hexagonal Mo4P3Te2 (P63/mmc, No. 194) by r2SCAN+D4 -> magnetization M 0.0 μB per atom
hexagonal SrCuSb (P63/mmc, No. 194) by r2SCAN+rVV10 -> magnetization M 0.0 μB per atom
orthorhombic ordered Na0.5Li0.5Ca2SbO (102) surface (Pmm2, No. 25) by r2SCAN+rVV10 (remark: may be polar) -> surface energy σ 0.9 J/m^2
Ge6W8Mo3As6Te6Se2S14 (P3) by r2SCAN+rVV10 -> magnetization M 0.0 μB per atom
TeO2 (P3121) by hybrid DFT (HSE06) -> calculated energy gap 3.8 eV; vs measured: TeO2 (amorphous): optical gap = 3.79 eV (UV optical absorption)
rhombohedral Be3Si2O7 (R32, No. 155) by DFT (r2SCAN) -> magnetization M 0.0 μB per atom
hexagonal Ti4SiC3 (10-10) surface (P63/mmc, No. 194) by DFT (r2SCAN) -> WF 4.0 eV
monoclinic GeN2S2O8F6 (C2/m, No. 12) by rev-vdW-DF2 -> heat of formation -1.3 eV atom⁻¹
orthorhombic Sr2NbWO5N (Pmmm, No. 47) by rev-vdW-DF2 -> calculated density 7.04 g/cm^3, Fermi-level density of states 0.20 per eV per atom
trigonal Mo2CF2 (P-3m1, No. 164), temperature: 300 by Boltzmann equation in r2SCAN+D4 (remark: without scattering by spins) -> directionally averaged lattice thermal conductivity κ_L at room temperature from the r2SCAN phonon BTE 10.65 W/(m K), lowest directional κ_L at room temperature (r2SCAN+vdW) 2.90 W/(m K), r2SCAN Boltzmann-transport lattice thermal conductivity anisotropy (highest/lowest direction) at room temperature 5.01
tetragonal BeAl2C2 (P-4m2, No. 115), carriers: electrons by a thermal average over PBEsol's bands (fitted to HSE06's) -> conduction-band conductivity mass m*_σ based on HSE06 band energies 0.350 mₑ
C16 Zr2Fe by DFT (r2SCAN) -> atomic volume 19 Å^3/atom; vs measured: volume = 19.01 Å³/atom (diffraction)
La2(SeO3)3 (Pnma) by hybrid DFT (HSE06) -> calculated E_g (direct) 5.11 eV
tetragonal Na8Li(CN2)3(N3)3 (211) surface (P4/mmm, No. 123) by DFT (r2SCAN) -> surface energy σ 0.5 J/m^2
monoclinic ZnAs (P21/c, No. 14) by hybrid DFT (HSE06) -> heat of formation -0.2 eV atom⁻¹
cubic Zr3Al (Pm-3n, No. 223), spin-orbit: if heavy by r2SCAN with the coupling to phonons -> Sommerfeld coefficient γ (r2SCAN, SOC-corrected where applicable) 23.15 mJ/(mol K²)
tetragonal Ga2GeTe (I-42d, No. 122), temperature: 300, carriers: holes, doping: 19 by AMSET in r2SCAN with spin-orbit coupling -> p-type Seebeck coefficient S (10¹⁹ cm⁻³, 300 K, AMSET) 220 uV/K
tetragonal Al4Si (I4/m, No. 87) by r2SCAN with the coupling to phonons -> Sommerfeld coefficient γ (r2SCAN, SOC-corrected where applicable) 7.71 mJ/(mol K²)
rhombohedral BaSrBiI (R3m, No. 160), temperature: 900, bands: hse06, carriers: electrons, doping: 19 by derived from AMSET without the carriers' screening of phonons (r2SCAN's bands fitted to HSE06's, with spin-orbit coupling), and from the phonons' Boltzmann equation (r2SCAN+rVV10) -> dimensionless figure of merit at 900 K, optimised over electron concentration, with the phonon thermal conductivity scaled from 300 K 1.59
wurtzite GaP (11-20) surface by DFT (r2SCAN) -> surface energy σ 0.8 J/m^2; vs measured: GaP (F-43m): surface energy = 1.5 J/m² (single crystal, (110) face, indentation bend fracture)
orthorhombic CuMgTiO4 (Imma, No. 74) by derived from displacements and Berry phases for the dielectric response (r2SCAN+U) -> lowest IR-active phonon frequency 65 cm^-1
Li2PdH4 (Cmce) by DFT (r2SCAN) -> calculated density 3.38 g/cm^3, cohesive energy per atom 2.70 eV atom⁻¹, Fermi-level density of states 0.092 per eV per atom
monoclinic Sr2LuTaS6 (011) surface (P21/c, No. 14) by DFT (r2SCAN) -> surface energy σ 0.4 J/m^2
tetragonal TiNb2Al (P42/mmc, No. 131) by DFT (r2SCAN) -> magnetization M 0.0 μB per atom
rhombohedral MoTe2 (0001) surface (R-3m, No. 166) by r2SCAN+rVV10 -> surface energy σ 0.2 J/m^2
triclinic GaAlH4SeSBrCl5 (P1, No. 1) by r2SCAN+rVV10 -> calculated energy gap 4.4 eV
cubic SrVO3 by DFT-PBEsol -> atomic volume 11 Å^3/atom; vs measured: volume = 11.33 Å³/atom (diffraction)
hexagonal ScZr2B6 (P6/mmm, No. 191) by DFT (r2SCAN) -> atomic volume 10 Å^3/atom
tetragonal Ba4Bi2O (112) surface (I4mm, No. 107) by r2SCAN+rVV10 -> surface energy σ 0.6 J/m^2
orthorhombic Cs3TlHf2O6 (Ama2, No. 40) by DFT (r2SCAN) -> atomic volume 21 Å^3/atom
rhombohedral CuMoO2 (R-3m, No. 166) by r2SCAN+U -> calculated density 6.10 g/cm^3, energy relative to the most stable decomposition products 113 meV per atom
tetragonal FeSbO4 (I41md, No. 109) by r2SCAN+U -> K_0 206 GPa